First-principles data

Crystal; Space group; Case; Theory; Remark; Result; experiment
Pb2ZrTiO6; Pmm2; -; r2SCAN; doubtful; hole mass (harmonic mean over directions) 0.560 m_e; -
ZrTiO4; P-4m2; at 10 GPa; TPSS; doubtful; hole mass (harmonic mean over directions) 1.111 m_e; -
Re3MoO12; P4/mmm; -; RPBE; doubtful; density of states within about 0.4 eV of the Fermi level 0.206 states/eV per atom; -
FePt; Pm-3m; -; PBEsol; not the ground state; calculated band gap 0.00 eV; FePt (P4/mmm): band gap = 0 eV (metallic, no gap)
cubic Sr2NiWO6; Fm-3m; -; PBEsol; -; largest spin moment on one atom 1.607 μB; Sr2NiWO6 (I4/m): ordered moment = 1.9 μB (for Ni, give or take 0.2, at 1.5 K, by neutron diffraction, on a powder)
wurtzite GaN; P63mc; +4.5% biaxial strain in the (0001) plane; GW (G0W0@PBE); -; calculated band gap 1.77 eV; unstrained GaN (P63mc): band gap = 3.3 eV (0 K, direct)
NaCaAsO4; Pnma; +1.5% biaxial strain in the (001) plane; PBE; without LO-TO splitting; highest zone-center phonon frequency 828 cm⁻¹; -
CuGa2Al3O8; P1; -; BLYP; doubtful: it includes the strain energy of another functional's geometry; formation energy -2.36 eV per atom; -
B2 HfIr; Pm-3m; -; rVV10; -; volume 18.2 Å³ per atom; -
BaCdOS; Cmcm; -; r2SCAN; -; mean electron effective mass 0.26 electron masses; -
Sb2Te3; R-3m; at 4.5 GPa; PBE+D3(BJ); -; change in volume -8.042 %; -
BiSbS3; -; nanosheet; WC; -; lowest optical phonon at the zone centre (negative if imaginary) 53.01 cm⁻¹; -